Computed values

[mTASK] beta-K2SO4-type Ba2SiO4, at the r2SCAN geometry: calculated bandgap = 7.05 eV
[BEEF-vdW] LiF (Fm-3m): C33 = 102 GPa, C44 = 62.8 GPa, C66 = 62.8 GPa [expt.: C44 = 63 GPa (rock-salt, single crystal, 293 K)]
[r2SCANh] PdCrO2 delafossite: incompressibility = 196 GPa
[DFT (r2SCAN)] anti-CdCl2-type Y2C: formation energy per atom = -0.42 eV atom⁻¹
[B3LYP] CaPtO3 (Cmcm): volume per atom = 11.8 Å³/atom [expt.: volume = 11.40 Å³/atom (diffraction)]
[vdW-DF2] pyrite-type NiS2 (Pa-3): site-resolved spin magnetic moment of Ni = 1.04 μB [expt.: ordered moment = 1.17 μB (for Ni, 4.2 K, neutron powder diffraction)]
[r2SCAN+rVV10, corrected for spin-orbit coupling] rhombohedral Bi2Se3 (R-3m, no. 166): formation energy per atom = -0.34 eV atom⁻¹ [expt.: formation enthalpy = -0.2906 eV/atom]
[B3LYP] pyrochlore Y2Ti2O7 (Fd-3m, no. 227): highest zone-center phonon frequency with LO-TO splitting = 781 1/cm